Simulation summary

According to HSE06@PBE, Rb6IBr5 (space group C2/m) has a calculated band gap of 4.79 eV.
According to CHGNet 0.3.0 (machine-learned potential), the (110) surface plane of zinc-blende GaBi (space group F-43m) (9.0 Å slab) has a surface energy of 0.22 J/m².
At the DFT-PBEsol level, a neutral vacancy on the titanium sublattice (VTi) (site 2 of 4) in Ti2SiGe (space group P2_1/m) (32-atom supercell) shows a mean outward shift of the defect site's first shell of neighbours of -0.069 Å and a largest shift of a host atom of 0.148 Å.
Experiment gives bulk VO2 (phase not stated) an optical gap of 0.6 eV (semiconducting low-temperature phase, approximate, gradual absorption edge, optical absorption). At the vdW-DF level, the (001) surface plane of rutile VO2 (space group P4_2/mnm) (5.6 Å slab) shows a calculated band gap of 0.00 eV.
According to SevenNet-l3i5 (machine-learned potential), the (010) surface plane of TiTaO4 (space group Cmmm) (6.7 Å slab) has a surface energy of 0.52 J/m².
According to DFT-PBEsol, the (100) surface plane of WMoSi4 (space group Cmmm) (9.1 Å slab) has a mean distance to the nearest neighbour of 2.531 Å, a distance between the film's outermost nuclei of 6.823 Å and a shortest distance between two atoms of 2.501 Å.
In experiments on SrTiO3 (cubic perovskite, Pm-3m), the ionisation energy is 7.5 eV ((001) face, photoelectron spectroscopy). At the rev-vdW-DF2 level, the (100) surface plane of tetragonal SrTiO3 (space group I4/mcm) (11.0 Å slab) shows an ionization potential of 6.60 eV.
As measured, the (110) surface of ZnS (F-43m) has an electron affinity of 3.8 eV ((110) face, photoemission ionisation energy minus band gap). According to LAK, the (110) surface plane of sphalerite (ZnS) (11.6 Å slab) has an electron affinity of 3.21 eV.
According to DFT-PBE, the (010) surface plane of In4AlAs5 (space group Cm) (8.6 Å slab) has a calculated band gap of 0.96 eV.
At the DFT-r2SCAN level, the (110) surface plane of tetragonal LaC2 (8.4 Å slab) shows a work function of 2.25 eV.
At the DFT-PBE level, lead substituting for gallium (PbGa) in Ga2Al2GeO8 (space group C2/m) (substitution level 1/4) (remark: doubtful) shows a net spin moment of the cell of 0.360 μB and a largest spin moment on one atom of 0.098 μB.
At the PBE0@PBE level, Na2BrCl (space group P4/mmm) shows a calculated smallest direct gap of 6.599 eV.
According to DFT-PBEsol, a neutral H interstitial in Ge3C (space group P3m1) (36-atom cell) has a density of states within about 0.4 eV of the Fermi level of 0.208 states/eV per atom.
At the PET-OMAD-S (machine-learned potential) level, the (0001) surface plane of Li2AgP (space group P6_3/mmc) (7.7 Å slab) shows a surface energy of 0.44 J/m².
According to DFT-PBEsol, niobium substituting for titanium (NbTi) (site 2 of 6) in Zr2Ti3 (space group Cm) (substitution level 1/18) has a substitution energy of 0.16 eV.
According to TPSS, the (100) surface plane of BAl2As2Sb (space group Imm2) (5.8 Å slab) has an ionization potential of 5.13 eV.
At the HSE06@PBE level, the (11-20) surface of SnGe2SeTe2 (space group P3m1) (4.2 Å film) shows an electron affinity of 3.77 eV.
According to DFT-PBE, TaV3Zr4C4N4 (space group P3m1) has a density of states within about 0.4 eV of the Fermi level of 0.633 states/eV per atom, a spin polarisation near the Fermi level of 1.04 % and a largest spin moment on one atom of 0.345 μB.
At the rigid-ion Morse (force field) level, Li4SiGeO6 (space group Cm) shows a volume of 10.5 Å³ per atom.
At the DFT-PBE level, a sheet of PtS2 (space group P-3m1) (1-layer) shows an ionization potential of 6.36 eV.
In the lab, undoped ZnO (P63mc) shows a band gap of 3.2 eV (300 K). At the DFT (LDA) level, chlorine substituting for oxygen (ClO) in ZnO (substitution level 1/18) shows a calculated widest gap near the Fermi level of 0.906 eV and a calculated gap between filled and empty levels of 0.000 eV.
At the DFT-PBE level, the (001) surface plane of PdAl (space group P2_13) (9.8 Å slab) shows a mean distance to the nearest neighbour of 2.566 Å, a distance between the film's outermost nuclei of 8.040 Å and a shortest distance between two atoms of 2.551 Å.
At the DFT-PBEsol level, the (110) surface plane of RuNiGe2 (space group P4/mmm) (4.3 Å slab) shows a density of states within about 0.2 eV of the Fermi level of 0.634 states/eV per atom.
At the DFT-PBEsol level, Ge31P (space group I-43m) shows a lattice constant a of 11.38 Å.
According to DFT-PBE, the (11-20) surface plane of SnSi3C4 (space group R3m) (4.8 Å slab) has a surface energy of 2.27 J/m².
According to DFT (LDA), a sheet of SnPt2S2Se4 (space group C2) (2-layer slab) has a calculated smallest direct gap of 1.198 eV.
At the DFT-PBE level, the (100) surface plane of CaCo2As2 (space group I4/mmm) (8.0 Å slab) shows a net magnetic moment of 0.00 μB per atom.
According to LAK, a sheet of tetragonal BiOI (space group P4/nmm) (2-layer slab) has an electron affinity of 4.48 eV.
According to DFT-PBE, germanium substituting for gallium (GeGa) in InGaN2 (space group P-4m2) (biaxial ε_∥ = -2% on (001), doping level 1/8) (remark: doubtful) has a substitution energy of 0.94 eV.
According to DFT-PBEsol, the (001) surface plane of Pd4Se (space group P-42_1c) (11.3 Å slab) has a density of states within about 0.2 eV of the Fermi level of 0.636 states/eV per atom.
Experimentally, bulk InS (β, orthorhombic, Pnnm) has a band gap of 2.07 eV (indirect). At the HSE06+D3(BJ) level, a sheet of InS (space group P-6m2) (2-layer slab) shows a calculated band gap of 2.27 eV.
At the MACE-MPA-0 (machine-learned potential) level, Cu substituting for Pd in PdAu (space group R-3m) (1 in 16) shows a substitution energy of -0.06 eV.